Simulation summary

BiSbSTe₂ [R3m]
functional: PBE+D3(BJ)
lattice constant a: 4.212 Å
lattice constant c: 28.71 Å
density: 6.979 g/cm³
mean distance to the nearest neighbour: 2.943 Å
mean spacing of the layers: 9.571 Å

ordered Mg₀.₅Zn₀.₅O [R3̄m]
functional: PBEsol
lattice constant a: 3.007 Å
lattice constant c: 14.62 Å

TiZrBa₂O₆ [P4mm], As_O center (next to 1 Ti), 1 in 24
functional: PBEsol
lattice constant a: 5.753 Å
lattice constant c: 4.278 Å
mean distance from the doped site to its nearest neighbour: 2.395 Å
change in volume per atom: 3.464 %

Cu₂BaAs₂ [I4/mmm], Sb_As center, 1 in 10
functional: r2SCAN
lattice constant a: 4.247 Å
lattice constant c: 11.72 Å
mean distance from the doped site to its 4 nearest neighbours: 2.649 Å
change in volume per atom: 1.717 %

PdMnGe [P6̄2m], Fe_Mn center, 1 in 9
functional: PBEsol
lattice constant a: 7.051 Å
lattice constant c: 2.953 Å
mean distance from the doped site to its 13 nearest neighbours: 2.758 Å
change in volume per atom: -0.473 %

ZrGe₃O₈ [Immm], Bi_Ge center (site 2 of 2), 1 in 6
functional: r2SCAN
lattice constant a: 6.169 Å
lattice constant b: 6.496 Å
lattice constant c: 6.576 Å
mean distance from the doped site to its 6 nearest neighbours: 2.156 Å
change in volume per atom: 6.728 %

tsumoite (BiTe)
functional: PBE+D3(BJ)
lattice constant a: 4.427 Å
lattice constant c: 23.80 Å
experimental value: a = 6.47 Å (298 K)

SnGeSi8 [Cm]
functional: PBE
lattice constant a: 6.860 Å
lattice constant b: 3.964 Å
lattice constant c: 16.40 Å
density: 3.128 g/cm³
mean distance to the nearest neighbour: 2.393 Å
mean distance from Sn to its 4 nearest neighbours: 2.542 Å

2H-NbS₂
functional: PBE+D3(BJ)
lattice constant a: 3.303 Å
lattice constant c: 11.89 Å
density: 4.641 g/cm³
mean distance to the nearest neighbour: 2.465 Å
mean spacing of the layers: 5.947 Å
experimental value: a = 3.33, c = 11.95 Å (X-ray diffraction), density = 4.41 g/cm³ (hexagonal)

cinnabar CdTe [P3121], Mn substituting for Cd, 8.33% Mn
functional: PBEsol
lattice constant a: 4.502 Å
lattice constant c: 10.25 Å
mean distance from the doped site to its 4 nearest neighbours: 2.716 Å
change in volume per atom: -1.166 %

B20 CoSi [P2₁3], Al_Si center, 1 in 16
functional: PBE
lattice constant a: 4.451 Å
mean distance from the doped site to its 13 nearest neighbours: 2.575 Å
change in volume per atom: 0.648 %

HfSiO₄ [Cmmm], Cl_O center (next to 2 Si), 12.5% Cl
functional: PBE
lattice constant a: 6.268 Å
lattice constant c: 2.951 Å
change in volume per atom: 12.94 %

B2 AlRu [Pm3̄m]
functional: PBEsol
lattice constant a: 2.975 Å
experimental value: a = 2.992 Å (diffraction)

ellisite (Tl₃AsS₃)
functional: PBE
lattice constant a: 9.859 Å
lattice constant c: 7.294 Å
density: 6.363 g/cm³
mean distance to the nearest neighbour: 2.616 Å
mean distance from S to its nearest neighbour: 2.283 Å
experimental value: a = 9.571, c = 6.989 Å (ellisite, hexagonal axes, X-ray diffraction), density = 7.04 g/cm³ (ellisite, X-ray density, X-ray diffraction)

OsZrP [P31m], S_P center (next to 6 Os and 3 Zr), 1 in 9
functional: r2SCAN
lattice constant a: 6.407 Å
lattice constant c: 3.899 Å
mean distance from the doped site to its 9 nearest neighbours: 2.585 Å
change in volume per atom: 0.274 %

ordered WS₀.₅Se₁.₅ [Pmn2₁], Sb_Se center (site 1 of 3), 8.33% Sb
functional: PBE+D3(BJ)
lattice constant a: 3.254 Å
lattice constant c: 5.642 Å
mean distance from the doped site to its 3 nearest neighbours: 2.754 Å
change in volume per atom: 0.924 %